First-principles data

| formula | symmetry | system | method | remark | volume [Å³ per atom] | observed |
|---|---|---|---|---|---|---|
| beta-Li3PO4 | Pmn21 | - | LDA | - | 9 | volume 9.72 Å³/atom (diffraction) |
| InGa$_2$ | I4/mmm | +2% biaxial strain in the (001) plane | r²SCAN | doubtful: the k-mesh, or the interpolation on it, may be too coarse | 21 | - |
| Al$_2$CS | R$\bar{3}$m | - | r²SCAN | - | 12 | - |
| AgCuSnTe3 | P21/m | - | r²SCAN | - | 27 | - |
| Y$_3$Au | Cmcm | - | r²SCAN | - | 29 | - |
| ordered Hf$_{0.5}$Ti$_{1.5}$Sn | P$\bar{6}$m2 | - | GGA-PBEsol | - | 19 | - |
| SrAg4 | I4/mmm | -1.6% biaxial strain in the (100) plane | PET-MAD-S 1.6 (machine-learned potential) | - | 23 | - |
| MnFe$_6$ | C2/m | - | HSE | not the ground state; doubtful: it relaxed to a cell whose proportions differ from the given one's by over 8% | 13 | - |
| Co$_3$Si | P6$_3$/mmc | +1% uniaxial strain along [0001] | r²SCAN | - | 10 | - |
| K2Sn2O5 | C2/m | - | GGA-PBEsol | - | 18 | - |
| ordered SnSe$_{0.25}$S$_{0.75}$ | Pm | - | r2SCAN+rVV10 | - | 25 | - |
| Li$_2$BeSiTe$_4$ | Ama2 | - | SevenNet-0 (machine-learned potential) | - | 28 | - |
| ordered Cd$_{0.5}$Hg$_{0.5}$BeS$_2$ | I$\bar{4}$2m | - | GGA-PBEsol | - | 19 | - |
| Ga$_3$PAs$_2$ | I$\bar{4}$m2 | - | r²SCAN | - | 22 | - |
| SbTeBr | P3m1 | - | MACE-MPA-0+D3(BJ) (machine-learned potential) | - | 34 | - |
| ordered Hf$_{0.5}$Zr$_{1.5}$NiGeSi | Cm | -3% biaxial strain in the (010) plane | GGA-PBEsol | - | 15 | - |
| SrMoPO$_2$ | P4/mmm | at 4 GPa | mBEEF | - | 15 | - |
| PbCdSe2 | P63mc | -3% uniaxial strain along [11-20] | LDA | - | 29 | - |
| PtAl | P6$_3$/mmc | - | LDA | - | 16 | - |
| LaTiNO$_2$ | I2$_1$2$_1$2$_1$ | +3% biaxial strain in the (001) plane | r²SCAN | - | 13 | - |
| Co$_2$B | I4/mcm | +2.4% biaxial strain in the (001) plane | r²SCAN | doubtful | 9 | unstrained Co2B (I4/mcm): volume 8.85 Å³/atom (diffraction) |
| Cd$_2$MgSe$_2$Te | P3m1 | - | MACE-MPA-0 (machine-learned potential) | - | 32 | - |
| Mg$_2$LaTaO$_6$ | R$\bar{3}$ | +2% uniaxial strain along [11-20] | N12 | - | 13 | - |
| MoSi2-type Cr$_2$Al | - | - | r2SCAN+rVV10 | - | 12 | - |
| Cu3As2O8 | P-1 | -2.25% uniaxial strain along [100] | r²SCAN | not the ground state | 12 | unstrained Cu3As2O8 (P21/c): volume 11.85 Å³/atom (diffraction) |
| InAl3BAs5 | Cm | - | r²SCAN | - | 22 | - |
| Ba2CaTaO6 | C2/m | +0.5% biaxial strain in the (001) plane | MACE-MPA-0 (machine-learned potential) | - | 16 | - |
| Cs$_2$PdF$_3$Br | Amm2 | -2.25% biaxial strain in the (001) plane | SevenNet-0+D3(BJ) (machine-learned potential) | - | 26 | - |
| Zr$_5$Ga$_2$C$_3$ | R$\bar{3}$m | - | LDA | - | 15 | - |
| CoNiAl$_5$ | R3m | - | GGA-PBEsol | - | 14 | - |
| Ti2TaOs | P4/mmm | - | r²SCAN | - | 16 | - |
| AuCuS | Cmcm | - | PBE0 | - | 19 | - |